First-principles data

Tl3PS4 (Pnma); optB88-vdW; formation energy: -0.5 eV per atom
Ni3TeO6 (R3); LDA; formation energy: -1.0 eV per atom [expt.: formation enthalpy -1265 kJ/mol (powder, 298 K, transpiration vapour pressure)]
ilmenite (FeTiO3); vdW-DF-cx; formation energy: -2.3 eV per atom [expt.: formation enthalpy -1231.9 kJ/mol (ilmenite, 298 K, internally consistent dataset, optimised value)]
HfAg (P4/nmm); AM05; formation energy: -0.1 eV per atom
Mg10Si3O14(OH)4 (Pnn2); r2SCAN0; formation energy: -2.8 eV per atom [expt.: Mg10Si3O14(OH)4 (superhydrous B, Pnnm): formation enthalpy -9328 kJ/mol (298 K, drop-solution calorimetry)]
HoPt3 (Pm-3m); PBE+D3; formation energy: -1.0 eV per atom
TmAu3 (Pmmn); RPBE; formation energy: -0.7 eV per atom
RbTbSe2 (R-3m); GGA-PBEsol; formation energy: -1.7 eV per atom
CrCl2 (Pnnm); r2SCAN0; formation energy: -1.7 eV per atom [expt.: formation enthalpy -395.4 kJ/mol (orthorhombic, 298 K)]
SeCl4 (C2/c); LAK; formation energy: -0.5 eV per atom [expt.: formation enthalpy -45.1 kcal/mol (298 K)]
Nb2AlC MAX phase; vdW-DF2; formation energy: -0.4 eV per atom
NaCl-type BaS; r2SCAN-L; formation energy: -2.4 eV per atom [expt.: formation enthalpy -111.2 kcal/mol, or -2.411 eV/atom (291 K)]
MgO; revTPSS; formation energy: -2.8 eV per atom [expt.: formation enthalpy -601.5 kJ/mol (298.15 K)]
cotunnite-type ThS2; vdW-DF2; formation energy: -2.2 eV per atom [expt.: formation enthalpy -626.3 kJ/mol (298 K)]
antifluorite K2Se (Fm-3m); revPBE+D3; formation energy: -1.1 eV per atom [expt.: formation enthalpy -375 kJ/mol, or -1.3 eV/atom (cubic)]
HgSO4 (Pmn2_1); PBE0; formation energy: -1.1 eV per atom [expt.: formation enthalpy -704.17 kJ/mol (298 K)]
D022 VAl3; HSEsol; formation energy: -0.4 eV per atom [expt.: formation enthalpy -111 kJ/mol, or -0.288 eV per atom (at 298 K, by calorimetry)]
LiBa4Ta3O12 (P63mc); r2SCANh; formation energy: -3.3 eV per atom
B2 ScIr (Pm-3m); rev-vdW-DF2; formation energy: -1.1 eV per atom [expt.: formation enthalpy -180 kJ/mol (give or take 0.031, by direct synthesis calorimetry)]
LuCd4O(BO3)3 (Cm); r2SCAN0; formation energy: -2.3 eV per atom
RuGa2 (Fddd); AM05; formation energy: -0.5 eV per atom [expt.: formation enthalpy -123 kJ/mol, or -0.425 eV per atom (give or take 0.017, by direct synthesis calorimetry)]
Zr2SnC MAX phase; revPBE+D3; formation energy: -0.9 eV per atom
Fe2SiO4 (Pnma); r²SCAN; formation energy: -2.0 eV per atom [expt.: formation enthalpy -1479.9 kJ/mol, or -2.1912 eV/atom (fayalite, 298 K)]
WCl4 (C2/m); r2SCAN0; formation energy: -1.0 eV per atom [expt.: formation enthalpy -0.918 eV/atom (298 K)]
NaSmP2S6 (P21/c); MS2; formation energy: -1.0 eV per atom
δ-HfN; r2SCAN+rVV10, corrected for spin-orbit coupling; formation energy: -2.0 eV per atom [expt.: formation enthalpy -88.2 kcal/mol, or -1.91 eV/atom (B1, 298 K)]
alpha-CaB4O7; HSE06+D3; formation energy: -2.8 eV per atom [expt.: formation enthalpy -3488 kJ/mol (298 K)]
Sn2Ta2O7 (Fd-3m); r²SCAN; formation energy: -2.4 eV per atom
Heusler Mn2VGa; r2SCAN+D4; formation energy: -0.3 eV per atom
zinc-blende InSb (F-43m); PET-MAD (a learned potential that was trained on r2SCAN), at its own relaxed structure and not DFT's; formation energy: -0.2 eV per atom [expt.: formation enthalpy -30.5 kJ/mol]
vacancy-ordered double perovskite Cs2SnBr6 (Fm-3m); HSE; formation energy: -1.4 eV per atom
Lu5Si3 (P6_3/mcm); HSEsol; formation energy: -0.8 eV per atom